Compound & Space group & System & experimental value & Functional & Remark & Result \\
\hline
cubic Mg$_3$Er & Fm$\bar{3}$m & - & - & SOGGA & - & mean atomic volume 24 Å3/atom \\
monoclinic Cu$_2$CdSnSeTe$_3$ & Cm & +3% uniaxial deformation along [010], cell otherwise fixed & - & AM05 & - & density of states within about 0.2 eV of the Fermi energy 0.054 states/eV per atom \\
Sr3AsIBr2 & P4/mmm & - & - & HSE06 & - & mean atomic volume 37 Å3/atom \\
rhombohedral ordered LuTe$_{0.5}$S$_{0.5}$ & R3m & - & - & PBEsol & - & density of states within about 0.2 eV of the Fermi energy 0.152 states/eV per atom; mean Fermi velocity ⟨v$_F$⟩ 3.684 10⁵ m/s \\
orthorhombic ordered Cd$_{0.25}$Hg$_{0.75}$S$_{0.5}$Te$_{0.5}$ & Amm2 & - & - & LDA & - & mean atomic volume 29 Å3/atom \\
cubic NaMoTl$_2$F$_6$ & Fm$\bar{3}$m & +1% isotropic strain within the (111) plane & - & r²SCAN & - & maximum spin magnetic moment on a single atom 1.969 Bohr magnetons; strain energy per atom 0.656 meV atom⁻¹; average in-plane normal stress (+ tensile, − compressive) 0.656 GPa \\
rhombohedral HfTeH$_2$ & R$\bar{3}$m & - & - & optB88-vdW & - & mean atomic volume 15 Å3/atom \\
tetragonal Al$_8$Si & I4/mmm & - & - & PET-MAD-S 1.6 (machine-learned potential) & - & E$_{form}$ 0.1 eV per atom \\
C11b Ti$_2$Pd & - & - & - & r²SCAN & - & bulk modulus B 152 GPa \\
tetragonal LaCuGe$_3$ & I4mm & - & - & PET-OMat-S (machine-learned potential) & - & bulk modulus B 78 GPa \\
cubic Mn$_2$CoGa & F$\bar{4}$3m & - & - & PBEsol & doubtful & E$_{form}$ -0.2 eV per atom \\
hexagonal BaAu$_5$ & P6/mmm & - & - & RPA@r²SCAN & - & E$_{form}$ -0.4 eV per atom \\
orthorhombic Cs$_2$Mg$_3$SiAs$_4$ & C222 & - & - & PET-OMat-S (machine-learned potential) & - & G$_H$ 15.78 GPa; Hill-averaged Young's modulus 38.49 GPa; ω$_{max}$(Γ) of the simulation cell 353.6 1/cm; Poisson's ratio ν$_H$ in the Hill approximation 0.220; longitudinal sound velocity v$_l$ (polycrystalline) 3.412 km/s; polycrystalline transverse sound velocity 2.044 km/s \\
trigonal LaAgCdSb$_2$ & P3m1 & at a pressure of 1 GPa & - & DD-RSH-CAM & - & theoretical band gap 0.3 eV \\
tetragonal AgLiHgSiS$_4$ & I$\bar{4}$ & - & - & PBEsol & without LO-TO splitting & ω$_{max}$(Γ) 513 1/cm \\
monoclinic TeS$_2$ & C2 & - & - & M08-HX & - & theoretical lowest direct bandgap 4.789 eV \\
rhombohedral W$_4$Pt & R$\bar{3}$m & - & - & HSE06 & - & density of states within about 0.2 eV of the Fermi energy 0.703 states/eV per atom \\
KNa4CuO2Se & P4/mmm & - & - & HSE06 & - & theoretical lowest direct bandgap 2.916 eV \\
tetragonal BaNiSn$_3$ & I4mm & - & - & r²SCAN+SOC & - & mean atomic volume 26 Å3/atom \\
orthorhombic SrNiAuZn$_2$ & Cmcm & - & - & HSE06 & - & theoretical band gap 0.0 eV \\
cubic HfFe$_4$Pd & F$\bar{4}$3m & [110]–[001] shear strain: +2.25% & - & PBEsol & - & minimum optical phonon frequency ω$_{min}$ at the Γ point (imaginary modes negative) 136.0 1/cm \\
tetragonal AgCd$_2$InS$_4$ & I$\bar{4}$2m & -1.5% isotropic strain within the (001) plane & - & DD-r²SCANH & - & theoretical band gap 2.2 eV \\
InNbO4 & P2/c & - & highest zone-centre phonon 817 cm⁻¹ (powder, Raman spectroscopy) & CAM-B3LYP & without LO-TO splitting & ω$_{max}$(Γ) 839 1/cm \\
orthorhombic Ta$_3$MoSi$_2$ & Fmm2 & - & - & MACE-MPA-0 (machine-learned potential) & - & G$_H$ 109.0 GPa; Hill-averaged Young's modulus 286.7 GPa; Poisson's ratio ν$_H$ in the Hill approximation 0.315; longitudinal sound velocity v$_l$ (polycrystalline) 5.705 km/s; polycrystalline transverse sound velocity 2.965 km/s; elastic Debye temperature θ$_D$ 396.1 K \\